First-principles data

## Mg2Cd2HgS5 in Imm2
MACE-MPA-0 (machine-learned potential) results
lowest q = 0 optical phonon frequency ν_opt (minus sign if imaginary): 30.57 cm-1

## La2Rh4NiPtB2 in I4/mmm
r²SCAN+rVV10 results
V/N: 15.2 Å³/atom

## SiSe2 in P-3m1
HSE06+D3 results
V/N: 21.6 Å³/atom
measured: SiSe2 (Ibam): volume 28.25 Å³/atom (diffraction)

## SnGe4 in R3m, +1.6% uniaxial strain parallel to [0001]
r2SCAN meta-GGA results
V/N: 25.5 Å³/atom

## half-Heusler LiInGe
HSE12s results
V/N: 21.0 Å³/atom

## SrPtGe3 in I4mm, +1.2% uniaxial strain parallel to [001]
DFT (PBEsol) results
lowest q = 0 optical phonon frequency ν_opt (minus sign if imaginary): 90.00 cm-1

## MgGaAl in Imma
DFT (PBEsol) results
lowest q = 0 optical phonon frequency ν_opt (minus sign if imaginary): 52.88 cm-1

## Ca2ZnSnN in P4/mmm
DFT (PBEsol) results
basal-plane ρλ: 36.15 10⁻¹⁶ Ω m²
ρλ product along [001]: 13.02 10⁻¹⁶ Ω m²
VRH Poisson's ratio: 0.244
longitudinal wave velocity of the polycrystalline aggregate: 4.959 km/s
transverse acoustic velocity vT in polycrystalline form: 2.885 km/s
Debye temperature from elastic wave velocities: 351.7 K

## SrSn in Cmcm
r²SCAN+D3(BJ) results
electronic density of states near the Fermi level (within about 0.2 eV): 0.401 states/eV per atom
⟨vF⟩: 4.073 10⁵ m/s

## Mg2SSe in P-4m2
DFT (PBEsol) results
V/N: 24.3 Å³/atom

## Ir2Ru in Immm
LDA (VWN) results
electronic density of states near the Fermi level (within about 0.2 eV): 0.875 states/eV per atom
⟨vF⟩: 6.014 10⁵ m/s

## InGa2S2 in R3m
PET-OMat-S (machine-learned potential) results
remark: without LO-TO splitting
highest Γ-point phonon frequency: 236 cm-1

## HfPd3Zn2 in P4/mmm
MACE-MPA-0 (machine-learned potential) results
lowest q = 0 optical phonon frequency ν_opt (minus sign if imaginary): 60.28 cm-1

## Ca3S2Te in P-3m1, -0.75% biaxial strain in the (0001) plane
PET-OMat-S (machine-learned potential) results
remark: without LO-TO splitting
highest Γ-point phonon frequency: 288 cm-1

## Ti2MoPd in Fm-3m
r2SCAN meta-GGA results
formation energy per atom: -0.41 eV/atom

## BaRa3F8 in Pm-3m
HSE06 hybrid DFT results
frequency of the highest optical mode at Γ in the computed cell: 306.8 cm-1
ΔE_mix vs. Fm-3m RaF2 and Fm-3m BaF2: 2.281 meV atom⁻¹

## SiGe in P-4m2
optPBE-vdW results
V/N: 22.1 Å³/atom

## AgLi2LaP2 in P-3m1, +3% axial strain along [0001] at fixed cross-section
DFT (PBEsol) results
calculated direct band gap: 0.299 eV

## K3AuO2 in Ibam
r2SCAN meta-GGA results
remark: without LO-TO splitting
highest Γ-point phonon frequency: 496 cm-1

## Hf2PbC MAX phase, under biaxial strain of +1.5% in the (0001) plane
r2SCAN meta-GGA results
strain component in the direction normal to (0001): -0.863 %

## Mg3Hf4Zr2N3 in P-1
DFT (PBEsol) results
V/N: 17.1 Å³/atom

## Mg3Cd3Se5Te in P3m1
vdW-DF2 results
lowest q = 0 optical phonon frequency ν_opt (minus sign if imaginary): 21.42 cm-1

## CaAu2Ge2 in I4/mmm
DFT (PBEsol) results
ρλ product along [001]: 10.22 10⁻¹⁶ Ω m²

## VSbO5 in C2/c
LMBJ results
CBM effective mass: 1.38 m₀

## Sc3As2 in R-3m
HSE06 hybrid DFT results
lowest q = 0 optical phonon frequency ν_opt (minus sign if imaginary): -34.80 cm-1

## VSb2 in I4/mcm, under biaxial strain of -2% in the (110) plane
r2SCAN meta-GGA results
unit cell dimension a: 6.538 Å
unit cell dimension c: 5.465 Å
calculated density: 8.376 g/cm^3
mean nearest-neighbour (NN) spacing: 2.792 Å
shortest V–neighbor distance in the first coordination shell: 2.733 Å
d_max from V to its first coordination shell: 2.845 Å
measured: unstrained VSb2 (I4/mcm): a = 6.554, c = 5.637 Å (293 K, diffraction)

## Tl2Ga2Se3Te in R3m
r²SCAN+D3(BJ) results
V/N: 29.1 Å³/atom

## BaSiN2 in I-42d, +0.8% biaxial strain in the (110) plane
DFT (PBEsol) results
static relative permittivity: 25.9

## Ti3N4 in R-3m, on the lattice of Zr3N4
AM05 results
calculated energy band gap: 0.00 eV
measured: unstrained Ti3N4 (phase not stated): optical gap 0.93 eV

## NaRhSe2 in R-3m, on the lattice of NaRhS2
r2SCAN meta-GGA results
remark: doubtful
static relative permittivity: 13.5

## TmBi2O4Br in P4/mmm, +0.75% biaxial strain in the (001) plane
PBEsol+U results
net magnetization: 0.25 μ_B/atom

## Ba2OPo in P4/nmm
HSE06 hybrid DFT results
remark: without LO-TO splitting
highest Γ-point phonon frequency: 362 cm-1